First-principles data

crystal  space group  system  lab value  functional  remark  result
Ir2PtNi  I-4m2, No. 119  -0.75% biaxial strain in the (001) plane  -  rMS-RPBEl  -  volume 13.3 Å^3/atom
PdNiAs  P-62m, No. 189  -  -  PBEsol  -  density of states within about 0.4 eV of the Fermi energy 0.563 states/eV per atom; highest Gamma-point phonon wavenumber of the calculated cell 252.3 cm^-1
Ag2CdSiSe4  I-42m  -1% uniaxial strain along [001]  -  PBEsol  -  energy difference ΔE with respect to the unstrained lattice 0.225 meV per atom; σ (uniaxial, tension positive) -0.285 GPa
PdAl  P213, No. 198  +1.5% shear strain between [110] and [001]  -  HSE12s  -  density of states within about 0.2 eV of the Fermi energy 0.212 states/eV per atom; energy difference ΔE with respect to the unstrained lattice 0.817 meV per atom; shearing stress 1.123 GPa
Na3BiSb2Te6  C2/m, No. 12  -  -  r2SCAN  -  formation energy -0.57 eV atom⁻¹
LaGaOTe2  Pca21, No. 29  -  -  PBEsol  -  formation energy -1.61 eV atom⁻¹
MgHg2ZnO4  Cm, No. 8  -  -  PBEsol+D3(BJ)  -  formation energy -1.16 eV atom⁻¹
HgMg3S4  R3m, No. 160  -  -  PBEsol  doubtful  average ε∞ 5.268; zero-frequency electronic refractive index (directional average) 2.295
vanadium aluminum carbide  R-3m, No. 166  -  -  PET-OMat-S (machine-learned potential)  -  minimum optical phonon frequency ω_min at the Γ point (imaginary modes negative) 172.9 cm^-1
TaMoN  P4/nmm  -  volume 12.34 Å³/atom (diffraction)  r2SCAN  -  volume 12.3 Å^3/atom
MgCd2Se3  Cmc21, No. 36  -  -  SCAN+rVV10  -  theoretical bandgap energy 1.69 eV
HfSH2  R3m, No. 160  -  -  PET-OMAD-S (machine-learned potential)  -  minimum optical phonon frequency ω_min at the Γ point (imaginary modes negative) 274.7 cm^-1